Simulation summary

Formula, Space group, Case, Method, Remark, Result, experiment
orthorhombic LaZnPO, Pmmn, "neutral P vacancy (VP), +0.5% biaxial epitaxial strain on (100) (ordered-phase indexing), 32-atom simulation cell", GGA-PBE, doubtful, total spin moment per cell 0.406 μ_B; highest spin moment of any atom 0.039 μ_B, -
orthorhombic SnSiO₄, C222₁, "(110) slab, thickness t = 15.8 Å", HSE06@PBE, -, calculated minimum direct band gap 4.420 eV, -
tetragonal gallium aluminum arsenide (GaAl₂As₃), I-4m2, "(100) slab, thickness t = 4.0 Å", LDA, doubtful: it includes the strain energy of another functional's geometry, surface energy 0.73 J m⁻², -
zincblende CdSe, -, "(110) slab, thickness t = 13.2 Å", LAK, doubtful: it includes the strain energy of another functional's geometry, surface energy 0.40 J m⁻², -
trigonal Au₃CuBi₂In₂Sn, P3m1, -, PBE+D3(BJ), -, atomic volume 24.1 Å³/atom, -
ZrPtSi, Pnma, "neutral Pt vacancy, 24-atom cell, from the pure elements", GGA-PBE, -, defect formation energy 3.04 eV, -
rhombohedral PbSnSSe, R3m, "(11-20) slab, thickness t = 6.3 Å", vdW-DF-cx, -, electron affinity (EA) 4.03 eV, -
rhombohedral Co-Pd compound CoPd, R-3m, "(11-20) slab, thickness t = 5.4 Å", LDA, doubtful: it includes the strain energy of another functional's geometry, surface energy 2.46 J m⁻², -
fcc Ru, -, "(001) slab, thickness t = 20.7 Å", GGA-PBE, doubtful: it includes the strain energy of another functional's geometry, surface energy 3.04 J m⁻², -
L11 PtAg, -, "(11-20) slab, thickness t = 8.3 Å", GGA-PBEsol, -, surface energy 1.88 J m⁻², -
hexagonal tantalum tungsten nitride (Ta₃WN₄), P-6m2, "neutral Ta on the W site (TaW), 32-site supercell", WC, -, density of states N(E) averaged over approximately EF ± 0.4 eV 0.220 states/eV per atom, -
trigonal Ir-Co-Ni compound IrCo₂Ni, P3m1, -, PET-OMat-S (machine-learned potential), -, elastic stiffness coefficient c44 83.73 GPa, -
Hf2ZrSnO8, I-42m, -, SevenNet-0 (machine-learned potential), -, ω_max(Γ) of the simulation cell 685.4 1/cm, -
monoclinic calcium zirconium titanium oxide (Ca₂ZrTiO₆), C2/m, -, GGA-PBE, -, average nearest-neighbor distance around Ti (CN = 6) 1.981 Å; average nearest-neighbor distance around Zr (CN = 6) 2.097 Å, -
orthorhombic hafnium zirconium oxide (HfZr₃O₈), Pmm2, -, GGA-PBEsol, -, a-axis lattice constant 3.579 Å; b 7.155 Å; c-axis length 5.165 Å, -
wurtzite BP, -, "(10-10) slab, thickness t = 13.8 Å", PBE+D3(BJ), doubtful: it includes the strain energy of another functional's geometry, surface energy 1.92 J m⁻², -
monoclinic Ni-Cu compound Ni₂Cu₃, C2/m, "(100) slab, thickness t = 7.2 Å", r2SCAN+rVV10, -, density of states N(E) averaged over approximately EF ± 0.2 eV 1.174 states/eV per atom, -
C49 TiSi2, Cmcm, -, revPBE, doubtful: it includes the strain energy of another functional's geometry, heat of formation -0.53 eV/atom, TiSi2 (Fddd): formation enthalpy -171 kJ/mol (solute-solvent drop calorimetry)
monoclinic Ga₆TeSe₅, Cm, -, LDA, -, mh* (harmonic average over directions) 0.198 m_e, -
orthorhombic Li₂HOI, Pnma, "(001) slab, thickness t = 13.0 Å", PW91, -, electron affinity (EA) 2.01 eV, -
SnWS2TeSe, P3m1, "neutral Te-on-Se antisite, 24-atom cell, from the pure elements", vdW-DF-cx, doubtful: it includes the strain energy of another functional's geometry, defect formation energy 0.61 eV, -
cubic Zr₄C₃N, Pm-3m, -, GGA-PBEsol, -, heat of formation -1.23 eV/atom, -
rhombohedral sodium chromium selenide (NaCrSe₂), R-3m, "substitutional Mg on the Na site (MgNa), 1 of 7 replaced", r²SCAN, -, substitution energy E_sub 0.68 eV, -
hexagonal Be₂YN₂Br, P-6m2, "(11-20) slab, thickness t = 4.7 Å", GGA-PBE, "doubtful: the cells may differ in a second way, such as a distortion that only some of them made, so their differences needn't come from the stated change", VBM depth below vacuum 4.06 eV, -